Simulation summary

Calculations on SrPuO4 (R-3m, #166) with r²SCAN yield a largest spin moment on one atom of 2.236 μB. Calculations on a (100) film of CeCoGeH (about 10 Å thick) with r²SCAN yield a work function of 3.27 eV. With DFT-LDA, we obtain for carbon at the silicon position in orthorhombic copper zinc silicon sulfide (1/4 substitution) (remark: doubtful: it includes the strain energy of another functional's geometry) a substitution energy of 3.87 eV. Experiment gives IrF3 (R-3c) a volume of 12.13 Å³/atom (diffraction). Calculations on iridium trifluoride (R-3c, #167) with SevenNet-l3i5 (machine-learned potential) yield a volume of 12.8 Å³ per atom. With SOGGA11, we obtain for orthorhombic copper germanium selenide a density of states within about 0.4 eV of the Fermi level of 0.203 states/eV per atom. With HSE03, we obtain for the (100) Rh4Ni3Ge surface (I4/mmm, #139) (film thickness 5.7 Å) a computed band gap of 0.00 eV. With HSE, we obtain for the (100) Sc4GeS3 surface (I4/mmm, #139) (film thickness 10.5 Å) a density of states within about 0.2 eV of the Fermi level of 0.247 states/eV per atom. With r²SCAN, we obtain for silicon at the carbon position in Hf3AlCN (P-3m1, #164) (1/8 substitution) a lattice constant a of 3.265 Å, a lattice constant c of 19.54 Å, a mean distance from the doped site to its 6 nearest neighbours of 2.435 Å and a change in volume per atom of 1.919 %.